{"compound": "YbPt", "space_group": "Pm3̄m", "method": "PBE", "modulus of rigidity [GPa]": 34.3, "Young's modulus [GPa]": 91}
{"compound": "MnVSe₂", "space_group": "R3m", "method": "r2SCAN", "maximum magnetic moment on an individual atom [μB]": 4.09, "μ_0M_s [T]": 0.00, "lowest energy among non-FM spin configurations, referenced to FM [meV per magnetic atom]": -169}
{"compound": "InTaO3", "space_group": "Pm-3m", "method": "r2SCAN+rVV10", "theoretical density [g cm⁻³]": 8.75, "energy relative to competing phases [meV per atom]": 200, "cohesive energy of the solid [eV/atom]": 6.24}
{"compound": "Be₂B₂O₃", "space_group": "I4₁/amd", "method": "r2SCAN", "average volume per atom [Å^3/atom]": 6.9}
{"compound": "CaMgCu", "space_group": "Pnma", "method": "PBE", "enthalpy of formation [eV/atom]": -0.14}
{"compound": "KLiBeF₄", "space_group": "P6₃", "method": "r2SCAN", "optical dielectric constant calculated with r2SCAN": 1.79}
{"compound": "Gd₄Sc₂O₉", "space_group": "C2/m", "method": "r2SCAN", "net spin moment [μB per atom]": 0.00}
{"compound": "TlCd2SbTe4", "space_group": "R-3m", "method": "HSE06", "calculated bandgap [eV]": 0.99}
{"compound": "TlLaO₃", "space_group": "P2₁/m", "method": "r2SCAN", "average volume per atom [Å^3/atom]": 18.4}
{"compound": "Sc₂Fe₃Co", "space_group": "R3̄m", "method": "r2SCAN", "maximum magnetic moment on an individual atom [μB]": 2.62, "μ_0M_s [T]": 0.91, "magnitude of the spin polarization at the Fermi level [%]": 19, "lowest energy among non-FM spin configurations, referenced to FM [meV per magnetic atom]": 135}
{"compound": "Li₃ZnInSi₂", "space_group": "I2₁2₁2₁", "method": "r2SCAN+rVV10", "average volume per atom [Å^3/atom]": 16.4}
{"compound": "Cs₄NiAu₃O", "space_group": "Cm", "method": "PBE", "enthalpy of formation [eV/atom]": -0.40}
{"compound": "germanium phosphide", "space_group": "F4̄3m", "method": "r2SCAN+rVV10", "net spin moment [μB per atom]": 0.00}
{"compound": "EuSO4", "space_group": "I41/a", "system": "gap: HSE06, wavelength: 589, thickness: 500", "measured": "EuSO4 (BaSO4 type, Pnma): refractive index = 1.67 (single crystal, at 589 nm, greatest principal value)", "method": "r2SCAN with independent particles and HSE06's gap, at long wavelengths", "static refractive index in the independent-particle approximation": 1.73, "static birefringence Δn (IPA)": 0.006}
{"compound": "RbAgCu2F6", "space_group": "P4/nbm", "method": "r2SCAN", "average volume per atom [Å^3/atom]": 13.2}
{"compound": "LiAg₂VS₄", "space_group": "I4̄", "method": "r2SCAN", "net spin moment [μB per atom]": 0.00}
{"compound": "Y₄Bi₂Se₃", "space_group": "P3̄m1", "method": "PBE", "net spin moment [μB per atom]": 0.00}
{"compound": "Sr₂CuRuO₆", "space_group": "I4/m", "method": "r2SCAN", "theoretical density [g cm⁻³]": 6.08, "cohesive energy of the solid [eV/atom]": 4.98, "density of states at the Fermi energy [per eV per atom]": 0.32}
{"compound": "thallium tricyanomethanide", "space_group": "P1̄", "method": "r2SCAN", "net spin moment [μB per atom]": 0.00}
{"compound": "AuCu3-type LuPt₃", "system": "without spin polarization", "method": "r2SCAN", "B_0 [GPa]": 202}
{"compound": "LaFeGe₃", "space_group": "I4mm", "system": "without spin polarization", "measured": "LaFeGe3 (I4mm): volume = 19.01 Å³/atom (295 K, diffraction)", "method": "r2SCAN", "average volume per atom [Å^3/atom]": 18.8}
{"compound": "KAu₂SbP₂", "space_group": "C2/c", "method": "r2SCAN+rVV10", "B_0 [GPa]": 53}
{"compound": "Tl₅Tm₂Bi₃Te₁₀", "space_group": "Cmcm", "method": "r2SCAN+rVV10", "modulus of rigidity [GPa]": 18, "Young's modulus [GPa]": 47}
{"compound": "calcium borohydride", "space_group": "C2", "method": "DD-r2SCANH", "difference between the lowest direct and fundamental band gaps (E_dir − E_g) in DD-r2SCANH [eV]": 0.57}